First-principles data

When F2O3Sr2Ti [No. 129] is calculated with SevenNet-l3i5 (machine-learned potential), the formation energy is -3.4 eV per atom. We ran SevenNet-0 (machine-learned potential) on Ba2PdSr3 [No. 71] and found that its formation energy is -0.3 eV per atom. We ran DFT (LDA) on BaSrSI2 [P1] (remark: doubtful: it includes the strain energy of another functional's geometry) and found that its formation energy is -2.1 eV per atom. We ran WC on Al4CO4 [No. 36] (remark: doubtful: it includes the strain energy of another functional's geometry) and found that its formation energy is -2.3 eV per atom. In the lab, it shows a formation enthalpy of -2303 kJ/mol (powder, 298.15 K, vapour pressure measurements).